Computed values

r²SCAN run on OV [Pmmn, No. 59], (101) surface plane finished: ionization potential = 2.0 eV
r2SCAN with the coupling to phonons run on Cd2Ga2Ni3Pd [P4/mmm, No. 123], spin-orbit: if heavy finished: Sommerfeld coefficient γ in r2SCAN, with any correction for spin-orbit coupling = 9.08 mJ/(mol K²)
derived from AMSET without the carriers' screening of phonons (r2SCAN's bands fitted to HSE06's, with spin-orbit coupling), and from the phonons' Boltzmann equation (r2SCAN+rVV10) run on Cd2Sb2Sr [P-3m1, No. 164], temperature: 300 finished: peak figure of merit with holes at 600 K for the lattice scaled from 300 K = 0.53
anisotropic Eliashberg theory in r2SCAN run on Zr5Mo [C2/m], spin-orbit: if heavy finished: superconducting temperature by anisotropic Eliashberg theory in r2SCAN, with any correction for spin-orbit coupling = 8.7 K
r²SCAN run on COSiZn [R3m, No. 160] finished: calculated band gap = 2.3 eV
r²SCAN run on InTe [P63/mmc, No. 194] finished: calculated band gap = 0.9 eV [experiment: InTe (P63/mmc): band gap 1.8 eV (film, 2 layers, scanning tunnelling spectroscopy)]
r2SCAN+U run on MnIn2O4 [Fd-3m], (100) surface finished: surface energy = 1.2 J/m²
PBEsol run on Ba5Nb2O9 [I4/mmm] finished: phonon-limited resistivity at 300 K along the best direction = 16.48 μΩ cm, ratio of the highest to the lowest resistivity by direction = 319.40, phonon-limited resistivity at 77 K by Ziman's formula = 2.41 μΩ cm, rise of the phonon-limited resistivity with temperature at 300 K = 0.439 % per K, Drude lifetime of the electrons at 300 K = 24.3 fs, plasma energy in PBEsol = 2.86 eV